Computed values

## HfRh4Zn2Al in P4/mmm, Ag substituting for Rh, 1 in 16
DFT-r2SCAN results
average DOS within approximately ±0.4 eV of the Fermi level: 0.199 states/eV per atom

## Cr3N2, (0001)-cut slab, t ≈ 7 Å, outermost N atoms replaced with O
DFT-PBEsol results
calculated energy gap: 0.00 eV

## SrSbO2Cl(010) surface in No. 11, slab thickness = 6.2 Å
r²SCAN+rVV10 results
ionization potential (IP): 5.44 eV

## Pd2In in No. 12
r²SCAN+rVV10 results
formation energy: -0.58 eV per atom
experimental value: Pd2In (Pnma): formation enthalpy -181.2 kJ/mol (powder, 320 K, liquid-tin solution calorimetry)

## Mg8O2AsS5 in No. 8, distant dopant pair
DFT-r2SCAN results
total magnetization of the cell: 2 Bohr magnetons
largest on-site spin moment: 0.465 Bohr magnetons
pairwise interaction energy ΔE_int (positive = repulsive): 0.069 eV

## tantalum disilicide (TaSi2) in No. 153, substitutional Cu on the Si site (Cu_{Si}), 1/18 substitution
WC results
remark: doubtful: it includes the strain energy of another functional's geometry
ΔE_sub: 1.04 eV

## Ca2LuSbO6 in No. 148, neutral Ca monovacancy (V_{Ca}), 40-atom supercell
r²SCAN+D3(BJ)-ATM results
calculated largest eigenvalue gap in the neighborhood of the Fermi level: 4.287 eV
calculated electronic gap between occupied and empty levels: 0.000 eV

## Mg3In2Ga(010) surface in No. 65, slab thickness = 20.4 Å
DFT-r2SCAN results
work function φ: 3.87 eV

## Cd2Cu3Ga in No. 194
DFT-r2SCAN results
atomic volume: 14.8 A^3/atom

## YGeS(101) surface in No. 129, slab thickness = 10.3 Å
DFT-r2SCAN results
average nearest-neighbour interatomic distance: 2.650 Å
height difference between the highest and lowest nuclei in the film: 9.764 Å
shortest interatomic distance: 2.483 Å

## BaCaZn in P4/nmm, (110) surface, 5.4 Å film
DFT-HSE06 results
work function φ: 2.58 eV

## Sr2FeO3 in No. 71, neutral Fe monovacancy (V_{Fe}), 30-atom cell, μi = μi(pure element)
DFT-r2SCAN results
remark: doubtful
formation energy: 0.15 eV